Simulation summary

Within r2SCAN, Ga4Al2O9 [P-3c1] is found to have a high-frequency dielectric constant ε∞ of 3.66, an ionic dielectric constant of 9.05, an index of refraction (n) of 1.91, a refractive index anisotropy (Δn) of 0.025, an optical reflectivity at photon energies below Eg of 0.098 and a high-frequency polarizability α∞ of 15.6 Å³ per formula unit.
Within HSE06, Mg2GeO4 [Pnma] is found to have a high-frequency dielectric constant ε∞ of 2.93, an index of refraction (n) of 1.71, a refractive index anisotropy (Δn) of 0.070, an optical reflectivity at photon energies below Eg of 0.069 and a high-frequency polarizability α∞ of 7.11 Å³ per formula unit. Experimentally, it has a refractive index of 1.698 (powder, at 589 nm, least principal value, grain immersion in white light).
ZrSiTe4 [Cmc21] was studied in r2SCAN and r2SCAN+rVV10, where its high-frequency dielectric constant ε∞ equals 12.9, its ionic dielectric constant equals 2.72, its index of refraction (n) equals 3.59, its refractive index anisotropy (Δn) equals 0.672, its optical reflectivity at photon energies below Eg equals 0.319 and its high-frequency polarizability α∞ equals 33.5 Å³ per formula unit.
Within HSE06, zinc blende manganese(II) selenide is found to have a high-frequency dielectric constant ε∞ of 5.39, an index of refraction (n) of 2.32, a refractive index anisotropy (Δn) of 0.000, an optical reflectivity at photon energies below Eg of 0.158 and a high-frequency polarizability α∞ of 7.06 Å³ per formula unit. Experiment gives MnSe (cubic, Fm-3m) a refractive index of 2.697. Experiment gives MnSe (α, Fm-3m) an electronic permittivity of 8 (between 0.1 and 1.0 eV, infrared reflectivity dispersion analysis).
Within HSE06, Cs2Ni(NO3)4 [P-1] is found to have a high-frequency dielectric constant ε∞ of 2.30, an index of refraction (n) of 1.52, a refractive index anisotropy (Δn) of 0.056, an optical reflectivity at photon energies below Eg of 0.042 and a high-frequency polarizability α∞ of 21.9 Å³ per formula unit.
Within r2SCAN, chalcopyrite magnesium germanium phosphide is found to have a high-frequency dielectric constant ε∞ of 8.38, an ionic dielectric constant of 2.25, an index of refraction (n) of 2.90, a refractive index anisotropy (Δn) of 0.102, an optical reflectivity at photon energies below Eg of 0.237 and a high-frequency polarizability α∞ of 15.0 Å³ per formula unit.
zinc succinate [C2/c] was studied in HSE06, where its high-frequency dielectric constant ε∞ equals 2.40, its index of refraction (n) equals 1.55, its refractive index anisotropy (Δn) equals 0.139, its optical reflectivity at photon energies below Eg equals 0.046 and its high-frequency polarizability α∞ equals 10.2 Å³ per formula unit.
SrCaF4 [I41/amd] was studied in HSE06, where its high-frequency dielectric constant ε∞ equals 2.11, its index of refraction (n) equals 1.45, its refractive index anisotropy (Δn) equals 0.001, its optical reflectivity at photon energies below Eg equals 0.034 and its high-frequency polarizability α∞ equals 5.72 Å³ per formula unit.
Within r2SCAN, Ca3LaP3 [P213] is found to have a high-frequency dielectric constant ε∞ of 9.25, an ionic dielectric constant of 14.9, an index of refraction (n) of 3.04, a refractive index anisotropy (Δn) of 0.000, an optical reflectivity at photon energies below Eg of 0.255 and a high-frequency polarizability α∞ of 30.3 Å³ per formula unit.
CuRhSnS4 [Imma] was studied in r2SCAN, where its high-frequency dielectric constant ε∞ equals 11.2, its ionic dielectric constant equals 2.77, its index of refraction (n) equals 3.34, its refractive index anisotropy (Δn) equals 0.089, its optical reflectivity at photon energies below Eg equals 0.291 and its high-frequency polarizability α∞ equals 24.1 Å³ per formula unit.
Ga2Al4O8(O2) [Pnnm] was studied in r2SCAN (remark: has imaginary modes), where its high-frequency dielectric constant ε∞ equals 2.82, its index of refraction (n) equals 1.68, its refractive index anisotropy (Δn) equals 0.107, its optical reflectivity at photon energies below Eg equals 0.064, its high-frequency polarizability α∞ equals 17.3 Å³ per formula unit and its highest polar longitudinal optical phonon frequency equals 952 1/cm.
Within r2SCAN, BaMg2(BO3)2 [P-1] is found to have a high-frequency dielectric constant ε∞ of 2.61, an ionic dielectric constant of 6.11, an index of refraction (n) of 1.62, a refractive index anisotropy (Δn) of 0.071, an optical reflectivity at photon energies below Eg of 0.055 and a high-frequency polarizability α∞ of 12.6 Å³ per formula unit.
Within r2SCAN and HSE06, sodium copper trifluoride [P21/c] is found to have a high-frequency dielectric constant ε∞ of 2.22, an ionic dielectric constant of 4.06, an index of refraction (n) of 1.49, a refractive index anisotropy (Δn) of 0.029, an optical reflectivity at photon energies below Eg of 0.039 and a high-frequency polarizability α∞ of 4.02 Å³ per formula unit.
Within HSE06, Ag2(NO3)Cl [Pnma] is found to have a high-frequency dielectric constant ε∞ of 3.43, an index of refraction (n) of 1.85, a refractive index anisotropy (Δn) of 0.127, an optical reflectivity at photon energies below Eg of 0.089 and a high-frequency polarizability α∞ of 11.2 Å³ per formula unit.
YAlTiO5 [Pbam] was studied in r2SCAN, where its high-frequency dielectric constant ε∞ equals 4.19, its ionic dielectric constant equals 10.9, its index of refraction (n) equals 2.05, its refractive index anisotropy (Δn) equals 0.072, its optical reflectivity at photon energies below Eg equals 0.118 and its high-frequency polarizability α∞ equals 10.8 Å³ per formula unit.
Rb2KBiF6 [Fm-3m] was studied in r2SCAN (remark: has imaginary modes), where its high-frequency dielectric constant ε∞ equals 2.14, its index of refraction (n) equals 1.46, its refractive index anisotropy (Δn) equals 0.000, its optical reflectivity at photon energies below Eg equals 0.035, its high-frequency polarizability α∞ equals 14.0 Å³ per formula unit and its highest polar longitudinal optical phonon frequency equals 425 1/cm.
Y3CuSiS7 [P63] was studied in HSE06, where its high-frequency dielectric constant ε∞ equals 6.45, its index of refraction (n) equals 2.54, its refractive index anisotropy (Δn) equals 0.047, its optical reflectivity at photon energies below Eg equals 0.189 and its high-frequency polarizability α∞ equals 37.2 Å³ per formula unit.
Sr2CdUO6 [P21/c] was studied in r2SCAN, where its high-frequency dielectric constant ε∞ equals 4.18, its ionic dielectric constant equals 10.7, its index of refraction (n) equals 2.04, its refractive index anisotropy (Δn) equals 0.024, its optical reflectivity at photon energies below Eg equals 0.118 and its high-frequency polarizability α∞ equals 18.4 Å³ per formula unit.
MnInAlSe4 [I-4] was studied in HSE06, where its high-frequency dielectric constant ε∞ equals 5.75, its index of refraction (n) equals 2.40, its refractive index anisotropy (Δn) equals 0.005, its optical reflectivity at photon energies below Eg equals 0.169 and its high-frequency polarizability α∞ equals 27.1 Å³ per formula unit.
Within r2SCAN, BaVO3Cl [Pnma] is found to have a high-frequency dielectric constant ε∞ of 3.81, an ionic dielectric constant of 8.87, an index of refraction (n) of 1.95, a refractive index anisotropy (Δn) of 0.281, an optical reflectivity at photon energies below Eg of 0.104 and a high-frequency polarizability α∞ of 11.8 Å³ per formula unit.
MnSn2(BO3)2 [C2/m] was studied in r2SCAN+U+rVV10 and HSE06, where its high-frequency dielectric constant ε∞ equals 4.32, its ionic dielectric constant equals 6.50, its index of refraction (n) equals 2.08, its refractive index anisotropy (Δn) equals 0.176, its optical reflectivity at photon energies below Eg equals 0.123 and its high-frequency polarizability α∞ equals 18.1 Å³ per formula unit.
Within HSE06, bixbyite cerous oxide is found to have a high-frequency dielectric constant ε∞ of 3.88, an index of refraction (n) of 1.97, a refractive index anisotropy (Δn) of 0.000, an optical reflectivity at photon energies below Eg of 0.107 and a high-frequency polarizability α∞ of 10.3 Å³ per formula unit. Experiment gives Ce2O3 (P-3m1) a refractive index of 2.19.
Lu(SeO3)F [P21/m] was studied in HSE06, where its high-frequency dielectric constant ε∞ equals 2.77, its index of refraction (n) equals 1.67, its refractive index anisotropy (Δn) equals 0.214, its optical reflectivity at photon energies below Eg equals 0.062 and its high-frequency polarizability α∞ equals 8.50 Å³ per formula unit.
Within r2SCAN and r2SCAN+rVV10, Cs2PdAs2 [Cmcm] is found to have a high-frequency dielectric constant ε∞ of 6.99, an ionic dielectric constant of 4.34, an index of refraction (n) of 2.64, a refractive index anisotropy (Δn) of 0.657, an optical reflectivity at photon energies below Eg of 0.204 and a high-frequency polarizability α∞ of 26.4 Å³ per formula unit.
Within r2SCAN and r2SCAN+rVV10, Ge7F16 [Cc] is found to have a high-frequency dielectric constant ε∞ of 2.84, an ionic dielectric constant of 17.9, an index of refraction (n) of 1.69, a refractive index anisotropy (Δn) of 0.056, an optical reflectivity at photon energies below Eg of 0.065 and a high-frequency polarizability α∞ of 30.0 Å³ per formula unit.
Within HSE06, BiZn2O2(PO4) [Pnma] is found to have a high-frequency dielectric constant ε∞ of 3.61, an index of refraction (n) of 1.90, a refractive index anisotropy (Δn) of 0.118, an optical reflectivity at photon energies below Eg of 0.096 and a high-frequency polarizability α∞ of 13.6 Å³ per formula unit.
Rb2LiFeF6 [Fm-3m] was studied in r2SCAN+U and HSE06, where its high-frequency dielectric constant ε∞ equals 2.26, its ionic dielectric constant equals 7.54, its index of refraction (n) equals 1.50, its refractive index anisotropy (Δn) equals 0.000, its optical reflectivity at photon energies below Eg equals 0.040 and its high-frequency polarizability α∞ equals 9.74 Å³ per formula unit.
Li3AlGeO5 [Pna21] was studied in r2SCAN, where its high-frequency dielectric constant ε∞ equals 2.77, its ionic dielectric constant equals 3.37, its index of refraction (n) equals 1.66, its refractive index anisotropy (Δn) equals 0.023, its optical reflectivity at photon energies below Eg equals 0.062 and its high-frequency polarizability α∞ equals 9.14 Å³ per formula unit.
GaAl2VO6 [R3] was studied in HSE06, where its high-frequency dielectric constant ε∞ equals 3.77, its index of refraction (n) equals 1.94, its refractive index anisotropy (Δn) equals 0.046, its optical reflectivity at photon energies below Eg equals 0.103 and its high-frequency polarizability α∞ equals 10.5 Å³ per formula unit.
Within r2SCAN, copper zinc tin sulfide [P-42c] is found to have a high-frequency dielectric constant ε∞ of 9.32, an ionic dielectric constant of 2.54, an index of refraction (n) of 3.05, a refractive index anisotropy (Δn) of 0.007, an optical reflectivity at photon energies below Eg of 0.257 and a high-frequency polarizability α∞ of 27.8 Å³ per formula unit. In the lab, Cu2ZnSnS4 (I-4) shows a refractive index of 2.812 (at 619.9 nm, 300 K, spectroscopic ellipsometry). In the lab, Cu2ZnSnS4 (I-4) shows an electronic permittivity of 7.2 (room-temperature ellipsometry).
TmBi2O4I [P4/mmm] was studied in HSE06, where its high-frequency dielectric constant ε∞ equals 5.66, its index of refraction (n) equals 2.38, its refractive index anisotropy (Δn) equals 0.166, its optical reflectivity at photon energies below Eg equals 0.167 and its high-frequency polarizability α∞ equals 21.1 Å³ per formula unit.
Ba3MgW2O9 [C2] was studied in r2SCAN+U and HSE06, where its high-frequency dielectric constant ε∞ equals 5.73, its ionic dielectric constant equals 16.4, its index of refraction (n) equals 2.39, its refractive index anisotropy (Δn) equals 0.165, its optical reflectivity at photon energies below Eg equals 0.169 and its high-frequency polarizability α∞ equals 29.6 Å³ per formula unit.